Computed values

AuCdSn2 (P-6m2, No. 187) by SevenNet-l3i5 (machine-learned potential) => G_VRH 6.95 GPa, Young's modulus (Voigt–Reuss–Hill average) 19.95 GPa, elastic stiffness coefficient c11 61.79 GPa, elastic stiffness coefficient c12 53.48 GPa, elastic stiffness coefficient c13 41.79 GPa, elastic stiffness coefficient c33 64.97 GPa
Sc2TlPAs2 (P-6m2) by SevenNet-l3i5 (machine-learned potential) => lowest q = 0 optical phonon frequency ν_opt (minus sign if imaginary) -41.51 cm⁻¹
Ti2SiGe (Pmmm, No. 47) by r2SCAN => DOS near EF (about ±0.2 eV) 0.533 states/eV per atom, mean magnitude of the group velocity on the Fermi surface 3.990 10⁵ m/s
Ca3MgO4 (P4/mmm, No. 123) by r²SCAN+rVV10 => E_f -3.13 eV/atom
KLaTi2O6 (Amm2, No. 38) by LDA => calculated smallest direct gap 2.413 eV
Ni3Cu3Sn2 (Pmm2, No. 25) by TPSS (remark: doubtful: it includes the strain energy of another functional's geometry) => E_f -0.11 eV/atom
WMo3N2 (Imm2, No. 44), +1.6% biaxial strain in the (100) plane by PBE => cell volume per atom 12.6 Å³/atom
cubic PbZrO3, started as Pm-3m by PBE+rVV10L => calculated energy band gap 2.40 eV
NiSi (Pmmn, No. 59), +2.4% uniaxial strain along [010], other dimensions held by r2SCAN (remark: without LO-TO splitting) => maximum zone-center phonon frequency (no LO-TO splitting) 413 cm⁻¹ [experiment: NiSi (Pnma): highest zone-centre phonon 398 cm⁻¹ (film, Raman scattering at room temperature)]
TaNb3S8 (P2/m, No. 10) by GFN1-xTB (tight binding) => DOS near EF (about ±0.4 eV) 0.888 states/eV per atom
ZrSSe (P3m1, No. 156) by r²SCAN+rVV10 => hole effective mass mh* harmonically averaged over directions 0.379 m₀
cubic perovskite PbHfO3, started as Pm-3m by r2SCAN => calculated energy band gap 2.91 eV [experiment: PbHfO3 (perovskite, Pbam): band gap 3.4 eV (optical measurement)]